DFT results

ordered In0.25Al0.75Sb (Pmm2, orthorhombic), -1.6% strain applied along the [100] axis by vdW-DF2 => volume 33.6 Å³ per atom
ordered Mg0.5Zn1.5Ag (P6/mmm, hexagonal) by r2SCAN+rVV10 => volume 16.9 Å³ per atom
rhombohedral silver fulminate (AgNCO), under an applied pressure of 4 GPa by r²SCAN => volume 14.6 Å³ per atom; vs measured: AgNCO (R-3) at ambient pressure: volume = 16.27 Å³/atom (diffraction)
BeZnSeTe (Pmm2, orthorhombic), +3.6% strain applied along the [001] axis by PBEsol => volume 22.5 Å³ per atom
Cd2Mg3ZnS2Se4 (P1, triclinic) by r²SCAN => volume 25.3 Å³ per atom
Cu2NiZrO4 (P2/m) by HSE06 => volume 12.5 Å³ per atom
HfNbC2 (R3m, rhombohedral) by HSE06 => volume 12.0 Å³ per atom
Al3PAs2 (P63mc), -2% uniaxial strain along [1-100] by GFN1-xTB (tight binding) => volume 21.3 Å³ per atom
Y2Zn2AsSbO2 (P4mm, tetragonal) by r²SCAN => volume 18.3 Å³ per atom
ZrPdGa (Cm, monoclinic) by r2SCAN+D3(BJ) => volume 16.8 Å³ per atom
Cd3SnS2Te2 (P3m1, trigonal), under an applied pressure of 6 GPa by PBEsol => volume 27.3 Å³ per atom
NbPd3 (Fmmm, orthorhombic) by MACE-MPA-0 (machine-learned potential) => volume 15.7 Å³ per atom; vs measured: NbPd3 (I4/mmm): volume = 15.01 Å³/atom (diffraction)
Mg5GaSn (P4/mmm) by PBEsol => volume 21.9 Å³ per atom
Rb2V2Br3Cl3 (Pm, monoclinic) by HSE03 (remark: not the ground state) => volume 29.9 Å³ per atom
L21 MnCo2Al, +1.2% (111) biaxial strain by AM05 => volume 11.3 Å³ per atom
LaHBrI (R3m), at 1 GPa by r2SCAN+D3(BJ) => volume 26.7 Å³ per atom
Ga4N3As (P3m1, trigonal), -3% strain applied along the [1-100] axis by PET-MAD-S 1.6 (machine-learned potential) => volume 13.5 Å³ per atom
Ca2La4CoNi3 (Cm, monoclinic), +1% (001) biaxial strain by r²SCAN => volume 26.8 Å³ per atom
Lu2C3N6 (R-3c) by r²SCAN => volume 15.2 Å³ per atom; vs measured: volume = 15.13 Å³/atom (293 K, diffraction)
ScCu4Cd (F-43m) by HSE06 => volume 14.7 Å³ per atom
Ti5Cu (Cmmm, orthorhombic) by PBEsol => volume 15.6 Å³ per atom
CsRb2KI4 (Cmmm, orthorhombic) by r2SCAN+D4 => volume 50.2 Å³ per atom
In3Al2As4Sb (R3m) by PET-OMat-S (machine-learned potential) => volume 28.3 Å³ per atom
Mo2IrRh (Pmm2) by PBEsol => volume 14.4 Å³ per atom
Mg3ZnO4 (Cmmm), -2% biaxial strain in the (001) plane by r²SCAN => volume 9.1 Å³ per atom
Cd2HgZnS4 (P3m1, trigonal) by MACE-MPA-0 (machine-learned potential) => volume 24.9 Å³ per atom
Cu2TeCl6 (R-3, rhombohedral) by r2SCAN+D4 => volume 24.0 Å³ per atom
ordered AgTe0.25S1.75 (P1, triclinic) by PBEsol => volume 21.4 Å³ per atom
Li2LuO6I (R-3, rhombohedral), under an applied pressure of 8 GPa by vdW-DF2 => volume 11.8 Å³ per atom
ScGaAl2N4 (P3m1, trigonal) by LDA => volume 11.4 Å³ per atom
ReCoGe (P63/mmc) by HSE06 => volume 12.6 Å³ per atom
LaCeY6Ag4 (I4/mmm, tetragonal) by MACE-MPA-0 (machine-learned potential) => volume 27.3 Å³ per atom